Computed values

We ran PBEsol+DMFT on Cr2 V1 in #227 and found that its largest persistent d-electron local moment in the paramagnet is 0.289 μB, its maximum instantaneous local moment of a d shell is 1.951 μB and its quasiparticle mass renormalization is 1.296.
When 4Hb-TaS$_{2}$ in #194 ((0001) plane strained biaxially by +0.5%) is calculated with r2SCAN+D3(BJ), the average volume per atom is 19.3 Å³/atom. In the lab, unstrained TaS2 (Fmm2) shows a volume of 35.06 Å³/atom (diffraction).
When Al2 Zn1 Zr1 in #123 is calculated with r2SCAN+SOC, the formation enthalpy is -0.52 eV/atom.
When C1 N1 V1 W1 in #156 (+1.6% [11$\bar{2}$0] uniaxial strain) is calculated with DFT-r2SCAN, the mean transverse strain ε$_{trans}$ is -0.325 %.